Calculated properties

gamma-TiAl in P4/mmm (at 15 GPa) was studied in LDA, where its mean atomic volume equals 13.8 Å³ per atom.
calcite (CaCO3) was studied in PET-OMAD-S (machine-learned potential), where its mean atomic volume equals 12.1 Å³ per atom. When CaCO3 (R-3c) is measured, the volume is 12.26 Å³/atom (diffraction).
CaC2 in I4/mmm was studied in PBE, where its mean atomic volume equals 16.1 Å³ per atom. Experimentally, CaC2 (P-1) has a volume of 16.32 Å³/atom (diffraction).
W3Ta in P4_2/mmc was studied in PBE, where its mean atomic volume equals 16.8 Å³ per atom.
Within PET-OMat-S+D3(BJ) (machine-learned potential), BAl2As3 in P3m1 is found to have a mean atomic volume of 19.8 Å³ per atom.
Within PET-OMAD-S (machine-learned potential), GaBNP in P3m1 is found to have a mean atomic volume of 11.7 Å³ per atom.
Within PBE, TiAl3-type TlPd3 in I4/mmm is found to have a mean atomic volume of 17.0 Å³ per atom. Experimentally, it has a volume of 16.11 Å³/atom (diffraction).
MgZn2O3 in I-4m2 (+1.5% uniaxial strain along [001]) was studied in PBE+D3(BJ), where its mean atomic volume equals 12.1 Å³ per atom.